Within DFT (PBEsol), NiAs-type palladium monotelluride is found to have a resistivity at 300 K of 24.3 μΩ cm. In the lab, PdTe (P63/mmc) shows a resistivity of 61.7 μΩ cm (NiAs-type hexagonal, single crystal, 300 K, four-probe resistivity). Within DFT (PBEsol), Ta2GeSi3 in P4/nmm (on the lattice of W2GeSi3) is found to have a resistivity at 300 K of 8.5 μΩ cm. As measured, unstrained TaGe0.5Si1.5 (alloy, P6222) has a resistivity of 73 μΩ cm (298 K). orthorhombic HfNbN2 in Pmm2 was studied in DFT (r2SCAN), where its resistivity at 300 K equals 37.9 μΩ cm. Within DFT (PBEsol), cubic SbRh3 in Pm-3m is found to have a resistivity at 300 K of 18.9 μΩ cm. tetragonal YScTe in P4/nmm was studied in DFT (r2SCAN), where its resistivity at 300 K equals 42.0 μΩ cm. cubic Si4C3Ge in P-43m (ε_biax = -1.5% in the (001) plane) was studied in DFT (r2SCAN) (remark: doubtful), where its resistivity at 300 K equals 40.3 μΩ cm. hexagonal TiVAlN in P-6m2 (in the TiTaAlN lattice) was studied in DFT (r2SCAN), where its resistivity at 300 K equals 68.2 μΩ cm. trigonal YGa2Ge2 in P-3m1 (in the YAl2Ge2 lattice) was studied in DFT (r2SCAN), where its resistivity at 300 K equals 38.7 μΩ cm. tetragonal MoSiSb in I4mm was studied in DFT (PBEsol), where its resistivity at 300 K equals 18.7 μΩ cm. CaF2-type cobalt disilicide (ε_biax = +1% in the (001) plane) was studied in DFT (r2SCAN), where its resistivity at 300 K equals 9.3 μΩ cm. In the lab, unstrained CoSi2 (fluorite, Fm-3m) shows a resistivity of 15 μΩ cm (298 K, approximate). tetragonal MgTiRu2 in P4/mmm was studied in DFT (r2SCAN), where its resistivity at 300 K equals 15.7 μΩ cm. Sc4InAl in P-6m2 was studied in DFT (PBEsol), where its resistivity at 300 K equals 76.5 μΩ cm.